First-principles data

cubic intermetallic Ru7Al (Fm-3m, cubic) by optB88-vdW => formation energy from the elements 0.02 eV atom⁻¹
tetragonal copper gallium silicide (Cu2GaSi) (P4/mmm, tetragonal) by LDA (remark: doubtful: it includes the strain energy of another functional's geometry) => formation energy from the elements 0.08 eV atom⁻¹
rhombohedral Al3B2N4Sb (R3m, rhombohedral) by N12 => formation energy from the elements -0.59 eV atom⁻¹
orthorhombic Tl4InP3S3 (Pmm2, orthorhombic) by PBEsol => formation energy from the elements 0.01 eV atom⁻¹
rhombohedral Ge5C3 (R3m, rhombohedral) by PBEsol => formation energy from the elements 0.47 eV atom⁻¹
Ca2Si3 (Immm) by SOGGA => formation energy from the elements -0.42 eV atom⁻¹
TiV2SnS8 (P2/m) by r2SCAN+rVV10 (remark: doubtful: it includes the strain energy of another functional's geometry) => formation energy from the elements -1.02 eV atom⁻¹
cubic ordered CsSr0.5Ca0.5Br3 (Fm-3m, cubic) by r2SCAN => formation energy from the elements -2.38 eV atom⁻¹
BaNiCl6 (R-3m) by r2SCAN => formation energy from the elements -1.43 eV atom⁻¹
TiMoS4 (R3m) by BEEF-vdW => formation energy from the elements -1.04 eV atom⁻¹
tetragonal ordered Ta0.5Nb0.5Pd (P4/mmm, tetragonal) by PET-OMat-S (machine-learned potential) => formation energy from the elements -0.30 eV atom⁻¹
VMn3In2C2 (P3m1) by r2SCAN => formation energy from the elements -0.19 eV atom⁻¹
tetragonal intermetallic LaZr2Ga2 (I4/mmm, tetragonal) by PBEsol => formation energy from the elements -0.45 eV atom⁻¹
TaPt2Se5Te (Cm) by rVV10 => formation energy from the elements -0.38 eV atom⁻¹
tetragonal lithium sodium silver iodide (LiNa2AgI4) (I-42m, tetragonal) by MS-B86bl (remark: doubtful: it includes the strain energy of another functional's geometry) => formation energy from the elements -1.02 eV atom⁻¹
cubic KTaO3, initial space group P4mm by RPA@r2SCAN => formation energy from the elements -2.88 eV atom⁻¹ [experimental value: formation enthalpy -1408 kJ/mol (perovskite, powder, calorimetry)]
rhombohedral magnesium indium gallium oxide (Mg3InGaO6) (R3m, rhombohedral) by r2SCAN+D3(BJ)-ATM => formation energy from the elements -2.51 eV atom⁻¹
triclinic ordered KI0.25Cl1.75 (P1, triclinic) by PET-OMAD-S (machine-learned potential) => formation energy from the elements -1.30 eV atom⁻¹
CsTlHfF6 (P312) by PBEsol => formation energy from the elements -3.15 eV atom⁻¹
hexagonal tungsten titanium carbide (WTiC2) (P-6, hexagonal) by optB86b-vdW => formation energy from the elements -0.03 eV atom⁻¹
orthorhombic ordered Cs0.5Na0.5MgSb0.5As0.5 (Imm2, orthorhombic) by LDA => formation energy from the elements -0.66 eV atom⁻¹
orthorhombic intermetallic InGa2Zn (Pmmm, orthorhombic) by r2SCAN => formation energy from the elements 0.09 eV atom⁻¹
FeRhCo4 (Amm2) by LDA (remark: doubtful: it includes the strain energy of another functional's geometry) => formation energy from the elements 0.07 eV atom⁻¹
orthorhombic ordered Ga0.75Al0.25As0.5Sb0.5 (Pmm2, orthorhombic) by rSCAN (remark: doubtful: it includes the strain energy of another functional's geometry) => formation energy from the elements -0.35 eV atom⁻¹
Zn2SeTe (I-42d) by BEEF-vdW => formation energy from the elements -0.59 eV atom⁻¹
BiSb3P4Se4 (P1) by MACE-MPA-0+D3(BJ) (machine-learned potential) => formation energy from the elements 0.00 eV atom⁻¹
rhombohedral intermetallic Zn3Ga (R-3m, rhombohedral) by PET-OMat-S (machine-learned potential) => formation energy from the elements 0.03 eV atom⁻¹
trigonal HfTi2S3Se3 (P3m1, trigonal) by r2SCAN+D3(BJ) => formation energy from the elements -1.52 eV atom⁻¹
tetragonal scandium titanium gallium oxide (Sc2TiGaO) (P4/mmm, tetragonal) by r2SCAN+D3(BJ) (remark: doubtful: it includes the strain energy of another functional's geometry) => formation energy from the elements -1.57 eV atom⁻¹
monoclinic lanthanum gold selenide (LaAuSe2) (C2/m, monoclinic) by r2SCAN+D4 (remark: doubtful: it includes the strain energy of another functional's geometry) => formation energy from the elements -1.38 eV atom⁻¹
triclinic BaSrB2Se5 (P1, triclinic) by PBEsol => formation energy from the elements -0.91 eV atom⁻¹
tetragonal tantalum nickel carbide (Ta8Ni3C) (P422, tetragonal) by MACE-MPA-0 (machine-learned potential) => formation energy from the elements -0.15 eV atom⁻¹